At the r²SCAN+rVV10 level, Cu2GaAlSe2S2 in C2, no. 5 shows a mean atomic volume of 19.8 A^3/atom.
At the r²SCAN+rVV10 level, ZrRh2Cu in Fm-3m (no spin) shows a mean atomic volume of 14.9 A^3/atom.
According to r²SCAN+U, clinopyroxene CaCoSi2O6 has a mean atomic volume of 11.1 A^3/atom. Experiment gives it a volume of 11.09 Å³/atom (diffraction).
According to r²SCAN+rVV10, Mg5Al7O16 in P2/m, no. 10 has a mean atomic volume of 9.6 A^3/atom.
At the DFT (r2SCAN) level, KAu2Bi2 in I4/mmm, no. 139 (ISPIN = 1) shows a mean atomic volume of 29.5 A^3/atom.
According to r²SCAN+rVV10, Ba2Ca2P3 in C2/m, no. 12 has a mean atomic volume of 30.3 A^3/atom.
At the r²SCAN+rVV10 level, SrCu in Pm-3m shows a mean atomic volume of 25.8 A^3/atom.
According to r²SCAN+U, La2MgNiO6 in C2/m, no. 12 has a mean atomic volume of 11.4 A^3/atom.